According to r²SCAN, monoclinic CuSc2O4 [#14] has an average volume per atom of 11.1 Å³ per atom.
At the r²SCAN level, rhombohedral HfFeCu2 [#160] shows a calculated E_gap of 0.00 eV.
According to r2SCAN+rVV10, monoclinic MgAg4Bi2 [#12] has a decomposition energy (negative if stable) of 27 meV per atom and a total DOS at the Fermi energy of 0.26 per eV per atom.
According to r²SCAN, orthorhombic Mo7Si3 [#65] has a ΔEf of -0.23 eV/atom.
At the r²SCAN level, monoclinic BaZrSnO5 [#8] shows a ΔEf of -2.87 eV/atom.
According to r2SCAN+U, rhombohedral Co2Ti3V(PO4)6 [#146] (remark: not an altermagnet) has a degree of spin polarisation of a current flowing in the best direction of 0.00 %, a maximum altermagnetic spin splitting of 0.00 eV and an average altermagnetic (AM) splitting of opposite-spin bands of 0.000 eV.
According to r²SCAN, a (110)-oriented surface of D8m pentatungsten trisilicide has a vacuum work function of 4.80 eV.
At the r²SCAN level, orthorhombic Ta2NiH3 [#33] shows an average volume per atom of 8.8 Å³ per atom.
According to r²SCAN, orthorhombic MgPdCu [#62] has a ΔEf of -0.34 eV/atom.
According to r2SCAN+rVV10, SiSb4 [P21/m] has a ρ_calc of 5.89 g/cm3, a decomposition energy (negative if stable) of 32 meV per atom, an atomisation energy per atom of 3.17 eV/atom and a total DOS at the Fermi energy of 0.07 per eV per atom.
According to HSE06, SrCO3 [C2/c] has a calculated E_gap of 7.03 eV.
According to HSE06 with spin-orbit coupling, Cs2AuBi [Cmcm] has a HSE06+SOC band gap of 1.28 eV, a HSE06 spin splitting at the valence band maximum of 0.000 meV, a HSE06 linear spin-splitting constant α_VBM of 0.00 eV Å, a Rashba-like share of the spin pattern at the top of the valence band (HSE06 hybrid functional) of 0.00 %, a HSE06 spin splitting at the conduction band minimum of 0.000 meV and a HSE06 k-linear spin-splitting coefficient at the CBM of 0.00 eV Å.
According to r²SCAN, monoclinic Fe5N [#10] has a calculated E_gap of 0.00 eV.
As measured, InBi (P4/nmm) has a volume of 29.88 Å³/atom (diffraction). At the r2SCAN+rVV10 level, InBi [Pnnm] shows an average volume per atom of 35.7 Å³ per atom.
According to r2SCAN+rVV10, tetragonal NbO(CO3) [#136] has an average volume per atom of 14.7 Å³ per atom.
At the r2SCAN+U+rVV10 level, triclinic CuFeO(OH)2F [#2] shows a ΔEf of -1.40 eV/atom.
At the r²SCAN level, tetragonal Pa2GeS [#141] shows a ρ_calc of 10.25 g/cm3, a decomposition energy (negative if stable) of 6 meV per atom, an atomisation energy per atom of 6.05 eV/atom and a total DOS at the Fermi energy of 0.81 per eV per atom.
According to r²SCAN, the (114) surface of CoPd5ZnS2 [I-4m2] has a surface energy of 1.04 J/m2.
At the r2SCAN+rVV10 level, rhombohedral ZnInSbPo [#160] shows an elastic shear modulus of 18 GPa and an E-modulus of 46 GPa.
According to r²SCAN, trigonal MnCoPt [#164] has a ΔEf of -0.26 eV/atom.
According to r2SCAN+U, rhombohedral NaMg5Ni2O8 [#166] has an average volume per atom of 9.5 Å³ per atom.
At the r2SCAN+rVV10 level, monoclinic Sc3Se3S [#8] shows a ΔEf of -2.01 eV/atom.
At the r²SCAN level, cubic Ba2RuTaO6 [#225] shows a largest atomic magnetic moment of 0.62 μB, a magnetization of 0.09 T and an energy change from FM to the most stable non-FM ordering of 40 meV per magnetic atom.
According to r²SCAN, monoclinic AgH2F3 [#15] has a ρ_calc of 4.53 g/cm3, a decomposition energy (negative if stable) of 15 meV per atom and an atomisation energy per atom of 3.20 eV/atom.